{"compound": "AuCs3I2", "space_group": "I4/mmm, No. 139", "method": "PBEsol", "mean atomic volume [Å3/atom]": 52.5}
{"compound": "RhIrBaO6", "space_group": "P312, No. 149", "system": "uniaxial strain ε = +1% along [0001]", "method": "PBEsol+DMFT", "maximum PM-phase persistent d-shell moment [μB]": 0.000, "maximum short-time (τ = 0) d-shell moment [μB]": 1.275, "quasiparticle mass enhancement factor m*/m_b": 1.012}
{"compound": "SnZn2Ge2O8", "space_group": "C2/m, No. 12", "method": "r2SCAN+D3(BJ)-ATM", "remark": "doubtful: it includes the strain energy of another functional's geometry", "enthalpy of mixing ΔH_mix from the C2/m end members Zn2Ge3O8 and Zn2Sn3O8 [meV/atom]": 28.96}
{"compound": "Cd3HgS2Se2", "space_group": "R3m, No. 160", "method": "r2SCAN", "D_calc [g/cm³]": 7.226, "mean NN distance [Å]": 2.775, "lattice constant a [Å]": 3.948, "c-axis lattice parameter [Å]": 38.80, "average Hg-site bond length (6 nearest neighbors) [Å]": 2.822}
{"compound": "Mo2W2NbTa3", "space_group": "I4mm, No. 107", "method": "HSE06", "bulk modulus [GPa]": 253}
{"compound": "FrBe2BO3F2", "space_group": "R32", "system": "-2% biaxial strain in the (0001) plane", "method": "PBEsol", "strain-induced change in total energy [meV/atom]": 7.871, "half-trace of the in-plane stress tensor (compression negative) [GPa]": -4.598}
{"compound": "infinite-layer CuSrO2", "method": "LDA", "mean atomic volume [Å3/atom]": 12.5}
{"compound": "ZnMg5O6", "space_group": "R32, No. 155", "method": "HSE06", "theoretical E_g [eV]": 4.40}
{"compound": "Li5Cl4F", "space_group": "R-3m, No. 166", "method": "PBEsol", "m_h* (harmonic average over directions) [m0]": 1.420}
{"compound": "WAl2Ba3O9", "space_group": "P-3m1, No. 164", "method": "HISS+SOC", "theoretical E_g [eV]": 4.41}
{"compound": "Al3AgTi2", "space_group": "P3m1, No. 156", "method": "HSE06", "mean atomic volume [Å3/atom]": 16.8}
{"compound": "RbSbO2", "space_group": "C2/c, No. 15", "method": "LDA", "theoretical E_g [eV]": 2.06}
{"compound": "BeCd3S4", "space_group": "P-43m", "system": "+1% biaxial strain in the (001) plane", "method": "TASK", "theoretical E_g [eV]": 3.14}
{"compound": "PtPdSrBaH8", "space_group": "Cm, No. 8", "method": "optB88-vdW", "m_h* (harmonic average over directions) [m0]": 0.746, "enthalpy of mixing ΔH_mix from the C2/m end members Ba2PdPtH8 and Sr2PdPtH8 [meV/atom]": 2.450}
{"compound": "ordered In0.6Ga0.4Bi", "space_group": "R3m, No. 160", "system": "in the unit cell of In3Ga2Sb5", "method": "HSE06", "electronic DOS in a window of about ±0.2 eV centered on the Fermi energy [states/eV per atom]": 0.034}
{"compound": "Ga2Al2N3As", "space_group": "Cmm2", "method": "MACE-MPA-0 (machine-learned potential)", "remark": "without LO-TO splitting", "highest Γ-point phonon frequency [cm-1]": 545}
{"compound": "cuprous nitride", "space_group": "Pm-3m, No. 221", "system": "uniaxial strain ε = -1.5% along [111]", "method": "MACE-MPA-0 (machine-learned potential)", "remark": "without LO-TO splitting", "highest Γ-point phonon frequency [cm-1]": 596, "measured": "Cu3N (cubic anti-ReO3, Pm-3m): highest zone-centre phonon 629.1 cm⁻¹ (film, FTIR reflectivity and transmissivity)"}
{"compound": "CuZnV4C2", "space_group": "P-6m2, No. 187", "method": "PET-MAD-S 1.6 (machine-learned potential)", "mean atomic volume [Å3/atom]": 11.5}
{"compound": "ZrSnI6", "space_group": "R-3, No. 148", "method": "HSE06", "theoretical lowest direct bandgap [eV]": 1.992}
{"compound": "TeSe2", "space_group": "C2/m, No. 12", "system": "+2% uniaxial deformation along [001], cell otherwise fixed", "method": "optB86b-vdW", "remark": "doubtful: it relaxed to a cell whose proportions differ from the given one's by over 8%; without LO-TO splitting", "highest Γ-point phonon frequency [cm-1]": 168}
{"compound": "Zn2MgSe2Te", "space_group": "Imm2, No. 44", "method": "r2SCAN", "lattice constant a [Å]": 4.163, "lattice parameter b [Å]": 12.64, "c-axis lattice parameter [Å]": 5.903, "D_calc [g/cm³]": 4.710, "mean NN distance [Å]": 2.507}
{"compound": "CoRbF6", "space_group": "R-3m, No. 166", "method": "r2SCAN", "ΔH_f [eV atom⁻¹]": -2.09}
{"compound": "ScAgSe2", "space_group": "C2/m", "method": "r2SCANh", "theoretical E_g [eV]": 1.54}
{"compound": "TlBa2NaI6", "space_group": "R3, No. 146", "method": "PBEsol", "remark": "doubtful", "m_h* (harmonic average over directions) [m0]": 3.918}